{"formula": "Cs2Np2ZrSe6", "sg": "C2/m", "xc": "r2SCAN+rVV10", "site moments (Np) [μB]": 3.67, "site moments (Zr) [μB]": 0.10}
{"formula": "MnSc2Si", "sg": "Amm2, orthorhombic", "xc": "r2SCAN meta-GGA", "site moments (Mn) [μB]": 3.49}
{"formula": "Sr3Co2TiO9", "sg": "C2", "xc": "r2SCAN+U", "site moments (Co) [μB]": 2.39, "site moments (Ti) [μB]": 0.04}
{"formula": "Co5Fe", "sg": "Cmmm, orthorhombic", "xc": "r2SCAN meta-GGA", "site moments (Fe) [μB]": 2.95}
{"formula": "Zn3Y2", "sg": "Fdd2, orthorhombic", "xc": "r2SCAN meta-GGA", "site moments (Y) [μB]": 0.10}
{"formula": "USrTlBr6", "sg": "P-31c, trigonal", "xc": "r2SCAN+U", "site moments (U) [μB]": 2.79}
{"formula": "RhK2Br2Cl4", "sg": "I4/mmm, tetragonal", "xc": "r2SCAN+rVV10", "site moments (Rh) [μB]": 0.50, "site moments (Br) [μB]": 0.09, "site moments (Cl) [μB]": 0.03}
{"formula": "PaMo6S8", "sg": "R-3", "xc": "r2SCAN meta-GGA", "site moments (Pa) [μB]": 0.92}
{"formula": "Ag2ZrMg", "sg": "P4/mmm, tetragonal", "xc": "r2SCAN meta-GGA", "site moments (Zr) [μB]": 0.53}
{"formula": "Rb2BaHgF8", "sg": "P2/m", "xc": "r2SCAN meta-GGA", "site moments (Hg) [μB]": 0.54}
{"formula": "Ti4LaBa3O12", "sg": "P4/mmm, tetragonal", "xc": "r2SCAN+U", "site moments (Ti) [μB]": 0.20}
{"formula": "Cu3IrNi12", "sg": "P4/mmm, tetragonal", "xc": "r2SCAN meta-GGA", "site moments (Ir) [μB]": 0.79}
{"formula": "InRu2Y5", "sg": "I4/mcm, tetragonal", "xc": "r2SCAN meta-GGA", "site moments (Ru) [μB]": -0.04}
{"formula": "Np2CsF8", "sg": "C2/m, monoclinic", "xc": "r2SCAN+U", "site moments (Np) [μB]": 3.08}
{"formula": "CrLiGe2O6", "sg": "C2/c, monoclinic", "xc": "r2SCAN+U", "site moments (Cr) [μB]": 2.39, "expt.": "CrLiGe2O6 (P21/c): ordered moment = 2.33 μB (for Cr)"}
{"formula": "HfNi12Ga3", "sg": "P4/mmm", "xc": "r2SCAN meta-GGA", "site moments (Hf) [μB]": -0.04}
{"formula": "BaCuMnTe3", "sg": "Cmcm", "xc": "r2SCAN+rVV10", "site moments (Cu) [μB]": -0.05, "site moments (Mn) [μB]": 4.26}
{"formula": "PuSI", "sg": "Pmmn", "xc": "r2SCAN+rVV10", "site moments (Pu) [μB]": 4.74, "site moments (S) [μB]": -0.08, "site moments (I) [μB]": -0.05}
{"formula": "AlCo3Sc2", "sg": "P63/mmc, hexagonal", "xc": "r2SCAN meta-GGA", "site moments (Sc) [μB]": -0.27, "site moments (Co) [μB]": 1.63}
{"formula": "Al7Cu16Sc6", "sg": "Fm-3m, cubic", "xc": "r2SCAN meta-GGA", "site moments (Sc) [μB]": 0.06}
{"formula": "SrLa2Y", "sg": "R3m", "xc": "r2SCAN meta-GGA", "site moments (Sr) [μB]": 0.14, "site moments (Y) [μB]": -0.06}
{"formula": "MoNaKF6", "sg": "P-31c, trigonal", "xc": "r2SCAN+U", "site moments (Mo) [μB]": 1.12}
{"formula": "Ca6Sr10Ba", "sg": "P-31m, trigonal", "xc": "r2SCAN meta-GGA", "site moments (Ba) [μB]": 0.09}
{"formula": "Na3MnOS3", "sg": "Cmc21", "xc": "r2SCAN meta-GGA", "site moments (Mn) [μB]": 1.52, "site moments (O) [μB]": 0.05}
{"formula": "InCdBa4", "sg": "P4/mmm, tetragonal", "xc": "r2SCAN meta-GGA", "site moments (Cd) [μB]": -0.07, "site moments (In) [μB]": 0.09}
{"formula": "MoTiZrO6", "sg": "Pc, monoclinic", "xc": "r2SCAN+U", "site moments (Ti) [μB]": 0.06, "site moments (Mo) [μB]": 1.11}
{"formula": "NpCuI6", "sg": "C2/m, monoclinic", "xc": "r2SCAN+U+rVV10", "site moments (Cu) [μB]": -0.29, "site moments (Np) [μB]": 3.14}
{"formula": "Sn3CoAg2Se8", "sg": "R-3m, rhombohedral", "xc": "r2SCAN meta-GGA", "site moments (Co) [μB]": 1.25}
{"formula": "AgTa2O6", "sg": "P4/mmm", "xc": "r2SCAN meta-GGA", "site moments (Ag) [μB]": 0.17}
{"formula": "AlMnMg14", "sg": "P-6m2, hexagonal", "xc": "r2SCAN meta-GGA", "site moments (Mn) [μB]": 4.28}
{"formula": "ordered Rb0.5Na0.5N2", "sg": "I41/amd, tetragonal", "xc": "r2SCAN meta-GGA", "site moments (N) [μB]": 0.13}
{"formula": "AlNbMn2", "sg": "Fm-3m, cubic", "xc": "r2SCAN meta-GGA", "site moments (Mn) [μB]": 3.30, "site moments (Nb) [μB]": -0.99, "site moments (Al) [μB]": -0.08}